Computed values

Within r2SCAN+rVV10, Hg3S2F2 [I213] is found to have a ΔH_f of -0.9 eV atom⁻¹.
Within r²SCAN, LiCaH [P4/nmm] is found to have a ΔH_f of -0.3 eV atom⁻¹.
Within r²SCAN, Li4ZnN2 [Immm] is found to have a ΔH_f of -0.4 eV atom⁻¹.
Within r²SCAN, TaV5C3 [C2/m] is found to have a ΔH_f of -0.5 eV atom⁻¹.
ZnCoFe4O8 [R3m] was studied in HSE06, where its ΔH_f equals -1.7 eV atom⁻¹.
ThGeTe [I4/mmm] was studied in r²SCAN, where its ΔH_f equals -1.1 eV atom⁻¹.
Within r²SCAN, GdScO3 [Pnma] is found to have a ΔH_f of -3.8 eV atom⁻¹.
NiAs-type titanium monosulphide was studied in r²SCAN, where its ΔH_f equals -1.6 eV atom⁻¹. When it is measured, the formation enthalpy is -269.8 kJ/mol, or -1.398 eV/atom (thermochemical tables of Kubaschewski et al.).
Within HSE06, rocksalt burnt lime is found to have a ΔH_f of -3.0 eV atom⁻¹. In the lab, it shows a formation enthalpy of -635 kJ/mol (298 K, Kubaschewski thermochemical tables).
PaC (protactinium carbide) [Fm-3m] was studied in r²SCAN, where its ΔH_f equals -0.6 eV atom⁻¹.
CaMn4Al8 [I4/mmm] was studied in PBEsol, where its ΔH_f equals -0.2 eV atom⁻¹.
OsB [P-6m2] was studied in r²SCAN, where its ΔH_f equals -0.3 eV atom⁻¹.
Within r²SCAN, SnO2 (tin(IV) oxide) [I-42d] is found to have a ΔH_f of -1.4 eV atom⁻¹. In the lab, SnO2 (tetragonal, P42/mnm) shows a formation enthalpy of -580.7 kJ/mol (298 K).
Within HSE06+D3, PbTiO3 (lead(II) titanate) [R-3] is found to have a ΔH_f of -2.4 eV atom⁻¹. Measurements on PbTiO3 (macedonite, P4mm) find a formation enthalpy of -1198.7 kJ/mol (298.15 K).
MnRh3 [Pm-3m] was studied in revTPSS, where its ΔH_f equals -0.1 eV atom⁻¹.
weberite-type Na2Te2O7 was studied in r²SCAN, where its ΔH_f equals -1.4 eV atom⁻¹.
Ag2HgSiSeS3 [Cm] was studied in HSE06, where its ΔH_f equals -0.4 eV atom⁻¹.
V8O15 [P-1] was studied in r2SCAN+U, where its ΔH_f equals -2.5 eV atom⁻¹. In the lab, it shows a formation enthalpy of -5490 kJ/mol (powder, 298.15 K, combustion calorimetry).
Na13Pb2 [P-1] was studied in r²SCAN, where its ΔH_f equals -0.1 eV atom⁻¹.
AgVI3 [R-3] was studied in r²SCAN, where its ΔH_f equals -0.6 eV atom⁻¹.
Cr2GaC MAX phase [P63/mmc] was studied in PBEsol, where its ΔH_f equals -0.2 eV atom⁻¹.
Ta3Nb2B6 [Cmmm] was studied in r²SCAN, where its ΔH_f equals -0.8 eV atom⁻¹.
Within r²SCAN, Co7Zn [P-6m2] is found to have a ΔH_f of 0.0 eV atom⁻¹.
AgMnAs2O7 [C2] was studied in HSE06, where its ΔH_f equals -1.2 eV atom⁻¹.